{"formula": "Lu3Sb2S", "sg": "P-3m1, trigonal", "xc": "PBEsol", "elastic stiffness coefficient c33 [GPa]": 122.4, "elastic stiffness coefficient c44 [GPa]": 70.15, "orientationally averaged unscreened plasma frequency [eV]": 3.568, "intraband plasma frequency ωp (E ∥ ab) [eV]": 3.967, "Drude ħω_p (c-axis component) [eV]": 2.593, "direction-averaged ρλ [10⁻¹⁶ Ω m²]": 25.94}
{"formula": "ScAgCuIn", "sg": "F-43m, cubic", "xc": "HSE06", "elastic stiffness coefficient c44 [GPa]": 66.50, "ν (Hill average)": 0.326}
{"formula": "ScZrSi2Bi2", "sg": "P4mm, tetragonal", "xc": "HSE06", "remark": "without LO-TO splitting", "maximum zone-center phonon frequency (no LO-TO splitting) [cm⁻¹]": 318}
{"formula": "BaSrGe", "sg": "F-43m, cubic", "xc": "AM05", "remark": "without LO-TO splitting", "maximum zone-center phonon frequency (no LO-TO splitting) [cm⁻¹]": 112}
{"formula": "MgInAlSe2S2", "sg": "C2, monoclinic", "xc": "r²SCAN+D4", "ε(0)": 7.8}
{"formula": "CdSbS2Br", "sg": "C2/m", "observed": "volume = 24.56 Å³/atom (293 K, diffraction)", "xc": "MACE-MPA-0 (machine-learned potential)", "V/N [Å³ per atom]": 26.4}
{"formula": "Hf4C3N", "sg": "Pm-3m", "xc": "LDA", "V/N [Å³ per atom]": 11.8}
{"formula": "AcCuF6", "sg": "C2/m", "case": "at 7.5 GPa", "xc": "HSE06", "largest normal-mode wavenumber at the simulation cell's Brillouin-zone center [cm⁻¹]": 627.5, "maximum site-projected spin moment [μ_B]": 1.314}
{"formula": "GaAl2P3", "sg": "P3m1", "case": "-2.4% biaxial strain in the (0001) plane", "xc": "LDA", "calculated E_gap [eV]": 1.18}
{"formula": "MnPt4", "sg": "I4/m, tetragonal", "xc": "SevenNet-l3i5 (machine-learned potential)", "remark": "not the ground state; without LO-TO splitting", "maximum zone-center phonon frequency (no LO-TO splitting) [cm⁻¹]": 210}
{"formula": "ordered Mg0.2Hg0.4Zn0.4Se", "sg": "I-4m2, tetragonal", "xc": "vdW-DF3-opt2", "remark": "doubtful: the gap is so narrow that the bands may be crossed or inverted", "calculated E_gap [eV]": 0.07}
{"formula": "Sb4AlNAs4", "sg": "I-4, tetragonal", "xc": "MACE-MPA-0 (machine-learned potential)", "remark": "doubtful: it relaxed to a cell whose proportions differ from the given one's by over 8%", "frequency of the lowest Γ-point optical mode (negative values denote imaginary frequencies) [cm⁻¹]": 20.18}